Calculated properties

When Tl2TaNbS5O [Pmmm, no. 47] (at 2 GPa) is calculated with PBEsol, the V/N is 20.4 Å³ per atom.
We ran PBEsol on Chevrel phase Mo6CaS8 (+0.8% uniaxial strain along [0001]) and found that its V/N is 17.8 Å³ per atom.
When Sc2PBr2Cl [Pmmm, no. 47] (+1% biaxial strain in the (010) plane) is calculated with PBE, the V/N is 25.3 Å³ per atom.
When ordered Cd0.5Hg0.5Te [P3m1, no. 156] is calculated with Stillinger-Weber (force field), the V/N is 33.8 Å³ per atom.
We ran SevenNet-0 (machine-learned potential) on Ge2STe [Cm] (-1% biaxial strain in the (001) plane) and found that its V/N is 25.8 Å³ per atom.
We ran PET-MAD-S 1.6 (machine-learned potential) on Nb6RhPt [P4/mmm, no. 123] and found that its V/N is 17.3 Å³ per atom.
We ran r2SCAN on W2GeSiTe8 [Pmmm, no. 47] and found that its V/N is 28.7 Å³ per atom.
When cubic perovskite magnesium titanate is calculated with SevenNet-l3i5+D3(BJ) (machine-learned potential), the V/N is 11.1 Å³ per atom. When MgTiO3 (R-3) is measured, the volume is 10.25 Å³/atom (diffraction).